First-principles data

With r2SCAN, we obtain for an O atom (bonded to 3 In and 1 Zn; 3.06 Å from the defect) at an O vacancy (charge +2; the missing O was bonded to 2 In and 2 Zn; nearest metals Zn at 2.4 Å, In at 2.4 Å, In at 2.4 Å, Zn at 2.9 Å and Zn at 3.4 Å) in amorphous In-Ga-Zn oxide (In:Ga:Zn = 1:1:4) (remark: not checked against measurements; a learned potential made the glass; without the cell's charged background, about 0.2 eV higher per unit of positive charge; with the core hole its sign may differ) an initial-state oxygen 1s core-electron binding energy minus its mean value in the film without defects of 0.17 eV and an initial-state ΔBE(O 1s) vs. the same atom without the defect of 0.45 eV.
Calculations on GaN (hexagonal, P63mc) with 2.78% Ge occupancy on the N site (1.2×10²¹ cm⁻³) (periodic array of neutral dopants, at the undoped r2SCAN lattice, no spin-orbit coupling) with TASK on r²SCAN geometries (remark: not checked against measurements; the valence band edge is ill-defined) yield a computed mean energy of the second-lowest minority-spin impurity band in the gap (above the valence band edge) of 1.09 eV, a computed bottom of the second-lowest minority-spin impurity band in the gap (above the valence band edge) of 0.87 eV, a computed top of the second-lowest minority-spin impurity band in the gap (above the valence band edge) of 1.62 eV, a filling of the second-lowest minority-spin impurity band in the gap of 87 %, a share on Ge of the second-lowest minority-spin impurity band in the gap of 31 % and a fraction of the second-lowest minority-spin in-gap impurity band localized on the neighbors of Ge of 26 %.
Calculations on Er-substituted polar orthorhombic Hf0.5Zr0.5O2 with Er on 6.25% of cation sites and 1.56% of the O sites vacant to compensate it ((001) film at 0% biaxial strain, one quasi-random Hf15Zr15Er2O63 cell, single domain, axis 1 the long one and 3 along the polarization as counted from fluorite) with r²SCAN+rVV10 (remark: not checked against measurements) yield a stiffness coefficient C44 of 87 GPa, a stiffness coefficient C55 of 83 GPa and a stiffness coefficient C66 of 119 GPa.
Calculations on Ir_1 on Rh(100) with r²SCAN+rVV10 (remark: the program warned about an electronic state; functionals disagree on its spin) yield an energy change when the adatom swaps with a surface atom of -0.521 eV.
With r2SCAN, we obtain for an O atom (bonded to 3 In and 1 Zn; 2.97 Å from the defect) at interstitial H (charge +1; as a hydroxyl; nearest metals Zn at 2.4 Å, In at 2.6 Å, Ga at 2.6 Å, In at 2.8 Å and In at 3.1 Å) in a-InGaZnO (In:Ga:Zn = 5:1:3) (remark: such values missed their lab check; a learned potential made the glass) a ¹⁷O quadrupole coupling C_Q (eQV_zz/h) of 2.25 MHz and an asymmetry η_Q of the quadrupole coupling tensor of 0.39.
With HSE06-D3(BJ)//r²SCAN+rVV10, we obtain for the reaction O-[C6H12BO2]* + MoO2Cl2 → O-MoOCl2(O[C6H12BO2])* at a full inhibitor layer of pinacolborane (bound by HBpin + H* → BC6H12O2* + H2; 2.8 per nm²), less one molecule per cell, on amorphous SiO2 with 4.1 OH/nm² (1.45 nm² cell) (remark: not checked against measurements; one patch of a glass that a learned potential made; the slab has a lower form) an apparent activation energy relative to the separated reactants of 0.93 eV, a surface reaction barrier starting from the adsorbed state of 1.70 eV and an E(adsorbed products) − E(separated reactants) of -0.19 eV.
Calculations on LaPdO3 [Pnma] (axes c < a < b) with r2SCAN yield an a of 5.907 Å, a b-axis lattice constant of 7.830 Å and a c of 5.624 Å. Experiment gives it a = 5.85, b = 7.867, c = 5.59 Å (diffraction, on the paper's own axes).
Calculations on the reaction Mo(OH)* → Mo* + OH* on Si-terminated hexagonal MoSi2(10-11) with r²SCAN+rVV10//rev-vdW-DF2 (remark: this method puts whole depositions too far uphill) yield a ΔE of reaction with adsorbates at infinite separation of 0.48 eV.
Calculations on an In atom (bonded to 6 O; 3.56 Å from the defect) at an O vacancy holding one H (charge +1; as H on metal; the missing O was bonded to 1 In, 1 Ga and 2 Zn; nearest metals Ga at 2.0 Å, Zn at 2.2 Å, Zn at 2.4 Å, In at 3.0 Å and Ga at 3.1 Å) in amorphous InGaZnO4 with LAK on r²SCAN geometries (remark: such values missed their lab check, which had only other elements; a learned potential made the glass) yield a nuclear quadrupole interaction constant C_Q(¹¹⁵In) of -102 MHz.
With ωB97M-V//r²SCAN+rVV10, we obtain for the etch step (*Ge)2(*SiH)GeH + H2O(g) → (*Ge)2(*SiH)Ge(OH) + H2(g) (H2O replacing H) on Si0.5Ge0.5(100)-(2×1) with one H per dimer atom (1.22 nm² cell) (remark: not checked against measurements; one random arrangement of the alloy) an adsorption energy before reaction (negative if bound) of -0.27 eV, a ΔE_r from isolated reactants to desorbed products of 0.10 eV, a reaction energy before product desorption, relative to the separated reactants of -0.01 eV and a desorption energy of the volatile product of 0.11 eV.
Calculations on a Mo atom (in C6H6Mo; bonded to 6 C, and to O and 3 Ru of the surface) of reacted Mo(C6H6)2 (split into C6H6Mo (on O and Ru) and C6H6 (with no bond to the surface)) on Ru(0001), with a quarter layer of O in hcp hollows (2×2) (coverage 0.99 per nm²) with r²SCAN+rVV10 (remark: other products may be lower) yield a minimum Mo–C bond length of 2.30 Å, a max. Mo-C bond distance of 2.36 Å, a Mo–O bond length to the surface of 2.08 Å, a distance from Mo to the nearest surface Ru atom of 2.46 Å, a distance from Mo to the farthest surface Ru atom bonded to it of 2.95 Å and a height above the topmost non-hydrogen atom of the adsorbate-free surface of 0.9 Å.
With LC-ωPBE-D3(BJ)/SMD//B3LYP-D4, we obtain for hydrolysis of the Si–Sn bond in the SiGeSn cluster model Si(OH)3-SnH3 by H2O in aqueous solution (3 further explicit waters, in pure water, associative path) (remark: this method missed its lab check; the change with temperature is unreliable) a common logarithm of the transition-state theory (TST) rate per bond per second in pure water at 80 °C of -0.8 and a common logarithm of the transition-state theory (TST) rate per bond per second in pure water at 160 °C of 0.0.
Calculations on the reaction N-H* + Hf(NMe2)4 → N-Hf(NMe2)3* + HNMe2 (Hf(NMe2)4 = tetrakis(dimethylamido)hafnium) on β-Si3N4(0001) with mixed OH/NH termination (6.0 and 6.0 groups per nm², respectively) (1.50 nm² cell) with rev-vdW-DF2//r²SCAN+rVV10 (remark: r2SCAN+rVV10 missed its lab check on barriers; from a constrained structure, not a true saddle; the slab has a lower form) yield a surface reaction barrier starting from the adsorbed state of 0.71 eV and an apparent activation energy relative to the separated reactants of -0.16 eV.
Calculations on ScOs2 [P63/mmc] with RPBE + Boltzmann transport (remark: the same calculation in r2SCAN missed its lab check; the mean free path is too short for Boltzmann transport to be reliable) yield an electrical resistivity due to phonon scattering at 373 K, current along a of 134 μΩ-cm, a phonon-limited electrical resistivity along c at 373 K of 46.3 μΩ-cm and an average electrical resistivity over crystal directions at 373 K, phonon scattering only of 82.0 μΩ-cm.
With harmonic transition-state theory on r²SCAN+rVV10//rev-vdW-DF2, we obtain for the reaction Ti(CH3)CpCl2* → TiCpCl2* + CH3* on Al-terminated Al3Ti(110) (remark: the same calculation in rev-vdW-DF2 missed its lab check on barriers; the barrier may be far too high, as the path may not begin at the reactant's lowest pose; only an estimate, as no saddle converged) a log10 of the forward rate constant in s⁻¹ at 200 °C of 7.4, a log10 of the forward rate constant in s⁻¹ at 300 °C of 8.3 and a log10 of the forward rate constant in s⁻¹ at 400 °C of 8.9.
With rev-vdW-DF2, we obtain for the surface reaction CH3C(O)CHC(CH2)O(ads) + O(ads) → CH2C(O)CHC(CH2)O(ads) + OH(ads) on Mo(111) (remark: not checked against measurements) a ΔE of reaction with adsorbates at infinite separation of 0.25 eV.
Calculations on an N atom (bonded to 2 C and Hf; one of 2 alike) of intact adsorbed Hf(NMe2)4 on bare NiAl(110) (coverage 1.08 per nm²) with r²SCAN+rVV10 yield a N–C bond length of 1.45 Å, a N–Hf bond length of 2.03 Å and a height above the topmost non-hydrogen atom of the adsorbate-free surface of 3.8 Å.
With HISS, we obtain for H_i defect in amorphous In-Ga-Zn oxide, cation ratio In:Ga:Zn = 3:2:1 (remark: a learned potential made the glass; not checked against measurements; some of its traps are shallow in r2SCAN, and may ionise in a larger cell) a standard deviation over samples of the +1/-1 transition level, between each charge's most stable site of 0.17 eV.
With rev-vdW-DF2//r²SCAN+rVV10, we obtain for the reaction [C5H7O2]* + Mo(MeCp)(CO)2(NO) → [C5H7O2]Mo(MeCp)(CO)(NO)* + CO (Mo(MeCp)(CO)2(NO) = dicarbonyl(methylcyclopentadienyl)(nitrosyl)molybdenum) at a full inhibitor layer of acetylacetone (enol) (bound by Hacac + OH* → C5H7O2* + H2O; 3.6 per nm²), less one molecule per cell, on amorphous Al2O3 with 7.2 OH per nm² (1.11 nm² cell) (remark: not checked against measurements; an unconfirmed saddle; one patch of a glass that a learned potential made; the slab has a lower form) an apparent activation energy relative to the separated reactants of 2.10 eV and a surface reaction barrier starting from the adsorbed state of 2.68 eV.
Calculations on the dissociative (e,2e) reaction of gas-phase Ti(O)H2 leading to neutral Ti(O)H and the H⁺ ion with ωB97M-V//ωB97X-D3(BJ) (remark: not checked against measurements; unsure, as CCSD(T) disagrees) yield a thermochemical threshold at 0 K of 16.02 eV.
With rev-vdW-DF2, we obtain for Al(N(CH3)2)3 adsorbed on Al/Ir-terminated IrAl(110) (remark: this method missed its lab check on binding energies) a ΔG of adsorption at 200 °C and a pressure of 10 Pa, harmonic adsorbate model of -1.45 eV, a ΔG of adsorption at 300 °C and a pressure of 10 Pa, harmonic adsorbate model of -1.14 eV and a ΔG of adsorption at 400 °C and a pressure of 10 Pa, harmonic adsorbate model of -0.83 eV.
Calculations on Hf0.25Zr0.75O2:Ce (Pca2₁, Ce on 6.25% of cation sites) (stress-free, one quasi-random Zr23Hf7Ce2O64 cell, single domain, axis 1 the long one and 3 along the polarization as counted from fluorite) with r²SCAN+rVV10 yield a frozen-ion piezoelectric constant e33 of 0.65 C m⁻², an internal-strain term of e33 of -2.36 C m⁻² and a clamped-ion elastic constant C33 of 422 GPa.
Calculations on wurtzite GaN with 41.7% Lu on the cation sublattice (stress-free, one quasi-random Ga28Lu20N48 cell) with PBEsol (remark: not checked against measurements) yield a lattice constant a of 3.405 Å and a lattice parameter c of 5.286 Å.
Calculations on a Si atom (in C3H9Si; bonded to 3 C, and to Pd of the surface) of the adsorbed product of the step SiMe3(NMe2) → SiMe3* + NMe2* on bare Pd(111) (coverage 0.95 per nm²) with r²SCAN+rVV10 (remark: the product may have lower forms) yield a Si–C bond length of 1.88 Å, a Si–Pd bond length to the surface of 2.30 Å and a height above the topmost non-hydrogen atom of the adsorbate-free surface of 2.4 Å.
Calculations on missing O atom near the interface of amorphous HfO2 with amorphous In2O3 (0.0 Å into the amorphous HfO2 from interface 1, total charge +1, reaction: H in the O vacancy → the vacancy + H on a nearby anion) with HISS + transition-state theory with a kT/h prefactor (remark: one path at one site in one model; an end point may not be fully relaxed; may include a change elsewhere in the stack; more than one step, with one saddle converged; not checked against measurements) yield a common logarithm of the forward rate coefficient in s⁻¹, with zero-point correction, at 125 °C of -16.3 and a common logarithm of the forward rate coefficient in s⁻¹, with zero-point correction, at 400 °C of -4.2.
Calculations on dysprosium-doped TiO2 anatase (2 Dy in place of titanium and 1 vacant oxygen site in 8 formula units) (lowest arrangement found, stress-free, space group P1, the ideal anatase cell's axes a ≤ b, single domain at 0 K and fixed strain) with PBEsol (remark: the same calculation in r2SCAN+rVV10 missed its lab check; the anatase cell is probably only metastable; the anatase cell is partly reconstructed) yield a ΔD/(ε_0 ΔE) along b between E = ±1 MV/cm of 25.6, a field-induced polarization at 1 MV/cm along the b axis, for the stiffer field polarity of 1.99 μC/cm², a stored energy density U under an electric field of 1 MV/cm in the less polarizable sense along b of 0.97 J/cm³, a ΔP_b from 0 to 1 MV/cm (E ∥ b, softer sense) of 2.37 μC/cm² and a b-axis energy storage density (ESD) at 1 MV/cm in the softer sense of 1.24 J/cm³.
Calculations on interfacial Bi in the Cu(111)/Al2O3(0001) coincidence interface (alpha polymorph of Al2O3, Al-terminated) (one solute atom per 0.72 nm², matched at 13:4 surface cells, rotated by 13.9°, Al2O3 strained by -4.2% and -4.2%) with r2SCAN (remark: not checked against measurements; an idealized interface, with no sites tried inside the Al2O3; the cell's two interfaces act on each other across the thin layer; the fracture surfaces are metastable) yield a ΔE_seg^s, bulk Cu substitutional site → Cu fracture surface (negative if segregation is favored) of -3.50 eV.
Calculations on a Si dangling bond (backed by three Si, a model of the Pb1 centre) near the interface of interface between Si4O5N2 and Si(001) (1.0 Å into the Si from interface 2, total charge 0, reaction: Si-H + H2O → Si-OH + H2) with RPBE (remark: one path at one site in one model; the bonds that change differ from those named; not checked against measurements) yield an activation energy of the forward reaction of 2.04 eV.
With HSE06 on r²SCAN geometries, we obtain for F-doped In2O3 (Ia-3, 4.17% of O sites substituted, 1.9×10²¹ cm⁻³) (periodic array of neutral dopants, at the undoped r2SCAN lattice, no spin-orbit coupling) (remark: this method missed its lab check) a Fermi level relative to the valence band maximum of 4.103 eV, an optical band gap widening of 1.542 eV, an optical effective mass of the conduction electrons of 0.430 m0 and an unscreened plasma frequency of 2.47 eV.
With r²SCAN + Boltzmann transport with a constant mean free path, we obtain for PbSr [Cmcm] (r2SCAN structure, axes c < a < b) (remark: this method missed its lab check; so anisotropic that a polycrystal's value can lie far from the mean) an apparent Hall density at T = 295 K based on the magnitude of the average R_H of 0.604 ×10²² cm⁻³ and a Hall mobility at 295 K divided by the mean free path in nm of 2.81 cm2/V·s.
With PBEsol, we obtain for polar orthorhombic (Pca21) Hf0.5Zr0.5O2 with Al on 6.25% of the cation sites and Ta on 6.25% of the cation sites (stress-free, one quasi-random Hf14Zr14Al2Ta2O64 cell) (remark: not checked against measurements) an average high-frequency dielectric constant ε_∞ of 5.30.
With HSE06 (partly with r²SCAN force constants) + T-matrix and Boltzmann transport, we obtain for a cobalt atom occupying an aluminum lattice site in AlN (charge -1, 3 unpaired electrons, no free-carrier scattering, 1e20 defects/cm³, averaged over directions) (remark: the same calculation in r2SCAN missed its lab check on dopants that give free carriers; the defect's scattering is probably a little low; leaves out scattering by the defect's spin or reorientation) a lattice thermal conductivity reduction at 300 K of 50 % and an excess thermal resistivity at 300 K of 2.9 m K/kW.